Bi2ZnTiO6 (P1); G0W0 with spin-orbit coupling; calculated VBM–CBM gap 4.25 eV
HfNbFeC (I4mm); r²SCAN (remark: the magnetic order is undecided); net magnetization 0.23 Bohr magnetons per atom
ZrV6O8 (I-42m); r²SCAN+U; modulus of rigidity 86 GPa; Young's modulus 213 GPa
Bi2Ge2O7 (Fd-3m); SCAN; E_form -1.46 eV atom⁻¹
kesterite Cu2MgSnS4; r²SCAN+rVV10; E_form -0.73 eV atom⁻¹
Fe2ScIrO6 (P-3m1); r²SCAN; modulus of rigidity 76 GPa; Young's modulus 202 GPa
Sc2CrMoN4 (Cc); r²SCAN+U; maximum magnetic moment on an individual atom 2.47 μB; volume magnetization μ0M 0.00 T
BaCo2SnN2 (P21/c); r²SCAN; calculated VBM–CBM gap 0.00 eV
LaMnRuO6 (P312); HSE; calculated minimum direct energy gap 2.68 eV
La3NiGe2 (Pnma); r²SCAN; mass density 6.52 g/cm3; E_hull (compound itself excluded from the hull) 2 meV atom⁻¹; energy of cohesion 4.85 eV atom⁻¹; density of states at the Fermi level 0.37 per eV per atom
ZrAuGa (F-43m); r²SCAN; V/N 20.5 Å³/atom
Ag(BF4)F (P4/n); r²SCAN+rVV10; maximum magnetic moment on an individual atom 0.39 μB; volume magnetization μ0M 0.00 T; E(lowest non-FM order) − E(FM) -34 meV per magnetic atom
SnGe (P21/m); r²SCANh; mass density 5.59 g/cm3; E_hull (compound itself excluded from the hull) 53 meV atom⁻¹
Mg2BeSi3N6 (P1); r²SCAN; E_form -1.34 eV atom⁻¹
BaNdCuO2(BO3) (P4bm); r²SCAN linear response, Monte Carlo; Néel temperature from linear-response theory 192 K
Mn2Sc2Se5 (C2/m); r²SCAN+rVV10; maximum magnetic moment on an individual atom 4.37 μB; volume magnetization μ0M 0.00 T; E(lowest non-FM order) − E(FM) -19 meV per magnetic atom
Gd5Ru2O12 (C2/m); a test of r²SCAN's magnetic order (no splitting calculated) (remark: not an altermagnet); average altermagnetic spin splitting (HSE06) 0.000 eV
Tl4SnS4 (P2/m); r²SCAN+rVV10; mass density 7.04 g/cm3; E_hull (compound itself excluded from the hull) 79 meV atom⁻¹; energy of cohesion 3.23 eV atom⁻¹ [experiment: Tl4SnS4 (monoclinic): density = 6.89 g/cm³]
Ti3Ag2Ge3 (Cmcm); r²SCAN; net magnetization 0.00 Bohr magnetons per atom
AlCrO3 (R-3); derived from the RPA on the spins' coupling (on r²SCAN+U's orbitals); EFM − E_AFM for the lowest antiparallel configuration (RPA) 73 meV per magnetic atom
In(OH)3 (R-3); r²SCAN+rVV10; modulus of rigidity 44 GPa; Young's modulus 112 GPa
NiMoO3 (P1); r²SCAN+U; E_form -1.59 eV atom⁻¹
Sc2MoO5 (P1); r²SCAN; E_form -3.11 eV atom⁻¹
2H-SiC (P63mc); the RPA on formation and cohesion (on r²SCAN's orbitals); RPA formation energy -0.35 eV atom⁻¹; cohesive energy E_coh from ACFDT-RPA 6.13 eV atom⁻¹ [experiment: SiC (3C, F-43m): formation enthalpy = -62.7 kJ/mol (298 K); SiC (phase not stated): cohesive energy = 1250 kJ/mol]
SrTi2H6 (Cmcm); r²SCAN; net magnetization 0.00 Bohr magnetons per atom
Ti2TaVN6 (P4mm); r²SCAN; mass density 6.34 g/cm3; E_hull (compound itself excluded from the hull) 335 meV atom⁻¹; energy of cohesion 6.15 eV atom⁻¹; density of states at the Fermi level 0.25 per eV per atom
Fe8B15C (P1); r²SCAN; mass density 6.07 g/cm3; E_hull (compound itself excluded from the hull) 164 meV atom⁻¹; energy of cohesion 5.78 eV atom⁻¹; density of states at the Fermi level 0.06 per eV per atom
spinel CuFeCr4S8; r²SCAN; V/N 17.4 Å³/atom [experiment: volume = 17.36 Å³/atom (diffraction)]
CoRu2S6 (P21/c); r²SCAN+rVV10; V/N 14.5 Å³/atom
Nb5B2N2 (Cmmm); r²SCAN; B0 275 GPa
SrCuZnF7 (P21/c); r²SCAN; E_form -2.73 eV atom⁻¹
MgAuScSiS4 (P3m1); r²SCAN+rVV10; mass density 4.30 g/cm3; E_hull (compound itself excluded from the hull) 254 meV atom⁻¹; energy of cohesion 4.47 eV atom⁻¹